First-principles data

[r²SCAN+rVV10] AgGaGeSe₄ [I4̄, No. 82]: average volume per atom = 24.8 Å³/atom
[DFT-r2SCAN] KNa₃Pb₄O₆ [R3, No. 146]: average volume per atom = 19.9 Å³/atom
[r²SCAN+rVV10] ZrHg3 [Pm-3m]: average volume per atom = 21.0 Å³/atom; vs measured: volume = 20.79 Å³/atom (diffraction)
[DFT-r2SCAN] KCaBi [P4/nmm, No. 129]: average volume per atom = 40.9 Å³/atom